Calculated properties

Q: What does DFT-PBE give for PtAu (P4/mmm)?
A: The V/N is 16.7 Å3/atom.

Task: estimate the DFT-PBEsol result for cubic BaSnO3 (Pm-3m).
Answer: V/N 14.1 Å3/atom
As measured, it has a volume of 13.87 Å³/atom (diffraction).

Q: What does EAM (force field) give for TiW (Cmmm)?
A: The V/N is 16.8 Å3/atom.

Q: What does DFT-PBEsol give for Pb2SiGeSn2 (P3m1)?
A: The V/N is 32.0 Å3/atom.

Q: What does MACE-MPA-0 (machine-learned potential) give for NiAs-type ZrTe (P63/mmc)?
A: The V/N is 24.0 Å3/atom.
Measurements on ZrTe (P63/mmc) find a volume of 22.49 Å³/atom (diffraction).

Q: What does DFT-PBEsol give for In3GaSb3P (Pm)?
A: The V/N is 30.7 Å3/atom.

Q: What does PET-MAD-S 1.6 (machine-learned potential) give for SrB6 (Pm-3m)?
A: The V/N is 10.5 Å3/atom.

Task: estimate the EAM (force field) result for L1₂-ordered AgPt3.
Answer: V/N 15.1 Å3/atom
As measured, it has a volume of 14.83 Å³/atom (diffraction).

Q: What does DFT-PBEsol give for Mg3Zn2HgO6 (C2)?
A: The V/N is 12.6 Å3/atom.

Task: estimate the DFT-PBEsol result for KC (Immm).
Answer: V/N 25.2 Å3/atom
In the lab, KC (C2/m) shows a volume of 32.07 Å³/atom (diffraction).

Task: estimate the DFT-PBE result for Na2HgO2 (I4/mmm).
Answer: V/N 16.1 Å3/atom
As measured, it has a volume of 15.49 Å³/atom (diffraction).

Task: estimate the MACE-MPA-0 (machine-learned potential) result for La2ScAlO6 (R-3).
Answer: V/N 12.2 Å3/atom